DFT (r2SCAN) predicts that a palladium substitutional on copper in stannite-type SnMnCu2S4 (25% Pd) has a D(E) averaged from about 0.4 eV below to about 0.4 eV above EF of 0.252 states/eV per atom, a spin polarisation in the vicinity of the Fermi level of 50.15 %, a total magnetic moment per cell of 8.882 μ_B and a largest local spin magnetic moment μ_spin of 4.094 μ_B.

revPBE predicts that a substitutional indium atom in alpha-Ge (1 in 32) has a D(E) averaged from about 0.4 eV below to about 0.4 eV above EF of 0.110 states/eV per atom.

DFT (PBE) predicts that a gallium substitutional on zinc (site 4 of 5) in manganese zinc oxide MnZn5O6 (P3m1, no. 156) (6.67% Ga) (remark: doubtful) has a D(E) averaged from about 0.4 eV below to about 0.4 eV above EF of 0.064 states/eV per atom and a spin polarisation in the vicinity of the Fermi level of 37.45 %.

DFT (PBE) gives Zn substituting for Li in LiSr4Mg (I422) (1 in 4) a D(E) averaged from about 0.4 eV below to about 0.4 eV above EF of 1.000 states/eV per atom.

DFT (r2SCAN) predicts that ordered Hf0.8Zr0.2N (I4/m, no. 87) has a D(E) averaged from about 0.4 eV below to about 0.4 eV above EF of 0.298 states/eV per atom.

DFT-LDA predicts that a neutral tin-on-selenium antisite (next to 3 Nb) in SnNbS2Se2 (P3m1, no. 156) (24-atom cell) has a D(E) averaged from about 0.4 eV below to about 0.4 eV above EF of 0.415 states/eV per atom.

DFT (PBEsol) predicts that an antimony substitutional on germanium (site 3 of 4) in Ge4Si3C3 (Cm, no. 8) (1 in 12) has a D(E) averaged from about 0.4 eV below to about 0.4 eV above EF of 0.184 states/eV per atom.

As measured, Pb2FeTaO6 (alloy, R3m) has an ordered moment of 3.08 μB (for Fe, 10 K, neutron powder diffraction). BLYP predicts that the lead iron tantalum oxide Pb2FeTaO6 (P4/mmm, no. 123) (remark: not the ground state) has a D(E) averaged from about 0.4 eV below to about 0.4 eV above EF of 0.259 states/eV per atom, a spin polarisation in the vicinity of the Fermi level of -42.85 % and a largest local spin magnetic moment μ_spin of 3.298 μ_B.

revTPSS gives the sodium ruthenium platinum antimonide Na4RuPtSb4 (P-1, no. 2) a D(E) averaged from about 0.4 eV below to about 0.4 eV above EF of 0.458 states/eV per atom.

DFT (PBE) predicts that Zn substituting for Ge (next to 1 Ge, 4 Si and 5 W) in W3MoGe3Si5 (Cm) (11.1% Zn) has a D(E) averaged from about 0.4 eV below to about 0.4 eV above EF of 0.230 states/eV per atom.

optB88-vdW gives 2H-LaBr2 (P63/mmc, no. 194) (remark: doubtful) a D(E) averaged from about 0.4 eV below to about 0.4 eV above EF of 0.866 states/eV per atom.

DFT (PBE) predicts that a vanadium substitutional on chromium in chromium boride CrB4 (Immm, no. 71) (25% V) has a D(E) averaged from about 0.4 eV below to about 0.4 eV above EF of 0.190 states/eV per atom.